Simulation summary

delta′-dititanium nitride (I41/amd, no. 141), -3% biaxial strain in the (001) plane by DFT (PBEsol) => volume 11.8 Å³ per atom; vs lab value: unstrained Ti2N (I41/amd): volume 12.58 Å³/atom (diffraction)
LiCaMg2 (P4/mmm), +2.4% biaxial strain in the (001) plane by MACE-MPA-0 (machine-learned potential) => volume 26.3 Å³ per atom
Sc (Fm-3m) by DFT (PBEsol) => volume 23.6 Å³ per atom; vs lab value: volume 23.41 Å³/atom (diffraction)
molybdenum by DFT (r2SCAN) => volume 15.7 Å³ per atom; vs lab value: volume 15.59 Å³/atom (diffraction)